First-principles data

PET-OMAD-S (machine-learned potential) gives ordered AlP$_{0.75}$Sb$_{0.25}$ (space group #38) (-3.6% uniaxial strain along [100]) a lattice thermal conductivity (κ$_{xx}$ + κ$_{yy}$ + κ$_{zz}$)/3 at 300 K of 25.43 W/m·K and a mean κ$_{lat}$ of the monoisotopic crystal at T = 300 K of 25.69 W/m·K. DFT-PBEsol predicts that BeZnS2 (space group P-4m2) (remark: doubtful: two programs disagree under PBEsol) has a lattice thermal conductivity (κ$_{xx}$ + κ$_{yy}$ + κ$_{zz}$)/3 at 300 K of 29.41 W/m·K and a mean κ$_{lat}$ of the monoisotopic crystal at T = 300 K of 32.60 W/m·K. DFT-r2SCAN predicts that chalcostibite-type copper antimony diselenide (remark: doubtful) has a lattice thermal conductivity (κ$_{xx}$ + κ$_{yy}$ + κ$_{zz}$)/3 at 300 K of 1.528 W/m·K and a mean κ$_{lat}$ of the monoisotopic crystal at T = 300 K of 1.533 W/m·K. Experiment gives CuSbSe2 (Pnma) a thermal conductivity of 1.49 W/(m K) (300 K). DFT-PBEsol predicts that indium antimonide-I has a lattice thermal conductivity (κ$_{xx}$ + κ$_{yy}$ + κ$_{zz}$)/3 at 300 K of 13.99 W/m·K and a mean κ$_{lat}$ of the monoisotopic crystal at T = 300 K of 14.08 W/m·K. Experimentally, InSb (F-43m) has a thermal conductivity of 18 W/(m K) (zincblende, 298 K). PET-MAD-S 1.6+D3(BJ) (machine-learned potential) predicts that L21 TaFe$_2$Al (at 16 GPa) has a lattice thermal conductivity (κ$_{xx}$ + κ$_{yy}$ + κ$_{zz}$)/3 at 300 K of 54.14 W/m·K and a mean κ$_{lat}$ of the monoisotopic crystal at T = 300 K of 55.12 W/m·K. r²SCAN+D3(BJ) gives γ-gallium selenide a lattice thermal conductivity (κ$_{xx}$ + κ$_{yy}$ + κ$_{zz}$)/3 at 300 K of 18.76 W/m·K, a 300 K lattice thermal conductivity (LTC) transverse to the c axis of 27.14 W/m·K, a κ$_L$ along the c axis at 300 K of 1.984 W/m·K and a mean κ$_{lat}$ of the monoisotopic crystal at T = 300 K of 19.77 W/m·K. In the lab, GaSe (P-6m2) shows a thermal conductivity of 16.2 W/(m K) (single crystal, in the basal plane, 300 K, read from curves of Guseinov & Rasulov 1966) and a thermal conductivity of 2 W/(m K) (single crystal, along c, 300 K, read from curves of Guseinov & Rasulov 1966). In the lab, GaSe (phase not stated) shows a thermal conductivity of 9 W/(m K) (in the basal plane). PET-MAD-S 1.6 (machine-learned potential) gives ordered Mg$_{0.75}$Hg$_{0.25}$S (space group #215) (at 3 GPa) a lattice thermal conductivity (κ$_{xx}$ + κ$_{yy}$ + κ$_{zz}$)/3 at 300 K of 4.788 W/m·K and a mean κ$_{lat}$ of the monoisotopic crystal at T = 300 K of 4.880 W/m·K. PET-OMat-S (machine-learned potential) predicts that AgGaSe2 (space group P-4m2) (+2.4% uniaxial strain along [110]) has a lattice thermal conductivity (κ$_{xx}$ + κ$_{yy}$ + κ$_{zz}$)/3 at 300 K of 2.011 W/m·K, a 300 K lattice thermal conductivity (LTC) transverse to the c axis of 2.255 W/m·K, a κ$_L$ along the c axis at 300 K of 1.523 W/m·K and a mean κ$_{lat}$ of the monoisotopic crystal at T = 300 K of 2.024 W/m·K. Experiment gives unstrained AgGaSe2 (I-42d) a thermal conductivity of 1.1 W/(m K) (single crystal, in the basal plane) and a thermal conductivity of 1 W/(m K) (single crystal, along c). Experiment gives unstrained AgGaSe2 (chalcopyrite, I-42d) a thermal conductivity of 1.1 W/(m K) (single crystal). PET-OMat-S (machine-learned potential) gives Ga$_5$AlP$_4$As$_2$ (space group #25) a lattice thermal conductivity (κ$_{xx}$ + κ$_{yy}$ + κ$_{zz}$)/3 at 300 K of 23.68 W/m·K and a mean κ$_{lat}$ of the monoisotopic crystal at T = 300 K of 24.06 W/m·K. PET-OMAD-S (machine-learned potential) gives B$_2$PSb (space group #160) (at 8 GPa) a lattice thermal conductivity (κ$_{xx}$ + κ$_{yy}$ + κ$_{zz}$)/3 at 300 K of 150.2 W/m·K, a 300 K lattice thermal conductivity (LTC) transverse to the c axis of 166.5 W/m·K, a κ$_L$ along the c axis at 300 K of 117.6 W/m·K and a mean κ$_{lat}$ of the monoisotopic crystal at T = 300 K of 174.9 W/m·K. PET-OMAD-S (machine-learned potential) gives strontium selenate (space group #141) a lattice thermal conductivity (κ$_{xx}$ + κ$_{yy}$ + κ$_{zz}$)/3 at 300 K of 4.250 W/m·K, a 300 K lattice thermal conductivity (LTC) transverse to the c axis of 2.925 W/m·K, a κ$_L$ along the c axis at 300 K of 6.901 W/m·K and a mean κ$_{lat}$ of the monoisotopic crystal at T = 300 K of 4.284 W/m·K. PET-OMat-S (machine-learned potential) predicts that ordered Ga$_{0.6}$Al$_{0.4}$Sb (space group #160) has a lattice thermal conductivity (κ$_{xx}$ + κ$_{yy}$ + κ$_{zz}$)/3 at 300 K of 25.55 W/m·K, a 300 K lattice thermal conductivity (LTC) transverse to the c axis of 27.91 W/m·K, a κ$_L$ along the c axis at 300 K of 20.85 W/m·K and a mean κ$_{lat}$ of the monoisotopic crystal at T = 300 K of 25.95 W/m·K.